DFT results

At the DD-RSH-CAM level, AlGaN2 (Pmmn, no. 59) (under +1.5% shear between [010] and [001]) shows a theoretical electronic band gap of 4.07 eV.
At the SCAN level, LiNbOsPb (F-43m) shows a theoretical electronic band gap of 0.67 eV.
At the DFT (PBEsol) level, Cd3ZnS2Te2 (Fmm2, no. 42) shows a K0 of 52 GPa.
At the DFT (PBEsol) level, CuYO2 (C2/m, no. 12) shows a mean clamped-ion dielectric constant of 5.062 and a zero-frequency electronic refractive index (directional average) of 2.250.
At the MGGAC level, SiGeO4 (P1) (at 4 GPa) shows a theoretical electronic band gap of 5.82 eV.
At the PET-OMat-S (machine-learned potential) level, Ta6AgAu3 (Amm2) shows a GH of 62.70 GPa, a polycrystalline Young's modulus (Hill) of 168.4 GPa, a highest zone-center phonon frequency of the computed cell of 176.6 1/cm, a mixing enthalpy with respect to I4/mmm Ta3Au2 and I4/mmm Ta3Ag2 of -2.930 meV per atom, an isotropic Poisson ratio (VRH) of 0.343 and a longitudinal acoustic velocity (polycrystalline average) of 3.974 km/s.
At the r2SCAN meta-GGA level, ZnMg5O6 (P4/mmm, no. 123) (+2% isotropic strain within the (001) plane) shows a (001) out-of-plane strain of -1.320 %.
At the r2SCAN meta-GGA level, TaAlCa2O6 (Fm-3m, no. 225) shows a total (electronic + ionic) dielectric constant of 111.8. Measurements on Ca(Al0.5Ta0.5)O3 (alloy, perovskite, P21/c) find a static permittivity of 20 (ceramic, microwave frequency).
According to HSE06 hybrid DFT, Al3Cu3NbTa (P4mm, no. 99) has a near-Fermi-level density of states (DOS, window half-width ≈ 0.2 eV) of 0.366 states/eV per atom.
According to DFT-LDA, TaAs (I41md) (+4.5% shear strain between [001] and [110]) (remark: without LO-TO splitting) has a highest-frequency Γ mode without LO–TO splitting of 269 1/cm. Experimentally, unstrained TaAs (non-centrosymmetric body-centred tetragonal, I41md) has a highest zone-centre phonon of 260.9 cm⁻¹ (single crystal, 300 K, polarized Raman scattering).
At the PET-OMat-S (machine-learned potential) level, ScCaTeSe (R3m, no. 160) shows a ΔEf of -1.55 eV/atom.
According to HSE06 hybrid DFT, ZnAgCd2Ba (I4mm, no. 107) (remark: without LO-TO splitting) has a highest-frequency Γ mode without LO–TO splitting of 128 1/cm.
At the r2SCAN meta-GGA level, half-Heusler BiRhHf shows a ΔEf of -0.74 eV/atom.
At the DFT (PBEsol) level, TaSn2ScO6 (Amm2, no. 38) shows a ΔEf of -2.42 eV/atom.
At the PBE0-1/3 level, AgBa2LiAs2 (P-6m2, no. 187) (constrained to the LiBa2AgP2 lattice) shows a theoretical electronic band gap of 2.03 eV.
At the HSE06 hybrid DFT level, Dy2AsO2 (I4/mmm) shows a theoretical electronic band gap of 0.00 eV.
According to r2SCAN meta-GGA, hafnium zirconate (P2/c, no. 13) has a lattice parameter a of 5.653 angstrom, a lattice constant b of 5.654 angstrom, a lattice parameter c of 5.999 angstrom, a density ρ of 6.550 g cm⁻³, an average nearest-neighbor distance of 2.055 angstrom and a β angle of the conventional unit cell of 118.1 deg.
According to HISS, Mo4RuNb (P3m1, no. 156) has a theoretical electronic band gap of 0.00 eV.
According to HSE06 hybrid DFT, Mg3Rh2Ba (P6/mmm, no. 191) has an atomic volume of 22.0 A^3/atom.
At the r2SCAN+rVV10 level, Hf2Nb2CN3 (P-3m1) shows an atomic volume of 11.2 A^3/atom.
According to DFT-LDA, NiMnCr4Se8 (F-43m) (remark: doubtful: it includes the strain energy of another functional's geometry) has a ΔEf of -0.28 eV/atom.
At the PBE0 level, InAl3P2As2 (P3m1) shows a theoretical direct band gap of 3.097 eV.
According to PET-OMAD-S (machine-learned potential), GaZn2Rh6Hf3 (Immm, no. 71) (P = 15 GPa) (remark: without LO-TO splitting) has a highest-frequency Γ mode without LO–TO splitting of 236 1/cm.
According to rSCAN, Rh3Zn (P-6m2, no. 187) has a near-Fermi-level density of states (DOS, window half-width ≈ 0.2 eV) of 1.154 states/eV per atom and an average electron speed at the Fermi level of 3.382 10⁵ m/s.
According to r2SCANh+SOC, CaRbCsCl4 (I4mm, no. 107) (+2.4% isotropic strain within the (001) plane) has a theoretical electronic band gap of 6.25 eV.
At the HSE06 hybrid DFT level, ZrAgAl (P-6m2) (+0.75% uniaxial strain along [0001]) shows a softest optical mode frequency at q = 0 (negative if unstable) of 109.6 1/cm.
At the M11-L level, Al5CoLa (P4/mmm, no. 123) (P = 3 GPa) shows a near-Fermi-level density of states (DOS, window half-width ≈ 0.2 eV) of 0.263 states/eV per atom.
According to rMGGAC, K5Li3O4 (P-43m) has an electron effective mass of 0.50 m0.
At the DFT (PBEsol) level, Al3Cu2NiScY2 (Amm2, no. 38) shows an atomic volume of 17.6 A^3/atom.
According to SevenNet-0 (machine-learned potential), BAl4Sb3As2 (R3m, no. 160) has an elastic modulus C44 of 13.94 GPa, an isotropic Poisson ratio (VRH) of 0.368, an empirical-model Hv of 2.490 GPa, a longitudinal acoustic velocity (polycrystalline average) of 4.356 km/s, a polycrystalline transverse sound velocity of 1.989 km/s and a Debye temperature ΘD from the average sound velocity of 227.5 K.
According to sX-LDA, LaZr3 (Pmm2) has a near-Fermi-level density of states (DOS, window half-width ≈ 0.2 eV) of 1.093 states/eV per atom and an average electron speed at the Fermi level of 2.982 10⁵ m/s.
At the TPSSh level, cadmium(II) oxide (F-43m, no. 216) shows a theoretical direct band gap of 0.489 eV. In the lab, CdO (rocksalt, Fm-3m) shows a smallest direct gap of 2.35 eV (direct optical gap).